Simulation summary

Compound  Space group  System  experiment  Method  Remark  Result
SrMgAl$_{4}$  P6/mmm, No. 191  +1% [11$\bar{2}$0] uniaxial strain  -  HSE06 hybrid DFT  -  theoretical E$_{gap}$ 0.00 eV
NbPt2S3Se3  Cm  -  -  rVV10  -  lowest optical phonon frequency at Γ (imaginary shown as negative) 62.35 cm-1
SbAs3O4F4  P1  -  -  HSE06+D3(BJ)  doubtful: it includes the strain energy of another functional's geometry  AsOF–SbOF mixing energy (P21 endmembers as reference) -0.375 meV atom⁻¹
Cd2HgS2Te  Imm2  +1.5% biaxial strain in the (010) plane  -  r2SCAN meta-GGA  -  elastic strain energy 3.225 meV atom⁻¹; mean in-plane stress σ$_{∥}$ (positive = tensile) 1.208 GPa
CsScTe2  R-3m  -  -  mTASK  -  conduction-band effective mass 0.77 m0
In$_{3}$Ga$_{3}$SSe$_{5}$  Cm, No. 8  -  -  rVV10  -  theoretical lowest direct bandgap 0.220 eV
Na3MnH6  R-3  biaxial ε∥ = -2.4%, (11-20) plane  -  HSE06 hybrid DFT  without LO-TO splitting  highest-frequency Γ mode without LO–TO splitting 1797 cm-1
cadmium sulfide  R3m, No. 160  +0.75% biaxial strain parallel to (0001)  unstrained CdS (F-43m): volume 24.81 Å³/atom (diffraction)  DFT-LDA  -  volume 24.2 Å3/atom
PtIr$_{2}$CuAl$_{4}$  P4mm, No. 99  -  -  PET-OMat-S (machine-learned potential)  -  elastic stiffness constant C$_{44}$ 97.58 GPa; VRH Poisson's ratio 0.335
InAl3As2Sb2  R3m  at 3 GPa  -  PET-OMAD-S (machine-learned potential)  without LO-TO splitting  highest-frequency Γ mode without LO–TO splitting 369 cm-1
LaLuNi6Cu4  P6/mmm  -  -  DFT-LDA  doubtful: it includes the strain energy of another functional's geometry  formation energy -0.25 eV atom⁻¹
GaAl2PAs2  Imm2  -  -  DFT (PBEsol)  -  maximum phonon frequency at Γ (simulation cell) 423.5 cm-1
Mg$_{3}$SSe$_{2}$  Immm, No. 71  -  -  Hartree-Fock  -  theoretical lowest direct bandgap 9.012 eV
TiPdP  P$\bar{6}$2m, No. 189  -  -  HSE06 hybrid DFT  -  DOS within ~0.2 eV of E$_{F}$ 0.487 states/eV per atom
MgSn2Se2Te  P3m1  -  -  HSE06 hybrid DFT  doubtful  theoretical lowest direct bandgap 0.262 eV
Mg$_{3}$Hg$_{2}$ZnS$_{6}$  P3m1, No. 156  -  -  TPSS  doubtful: it includes the strain energy of another functional's geometry  formation energy -0.89 eV atom⁻¹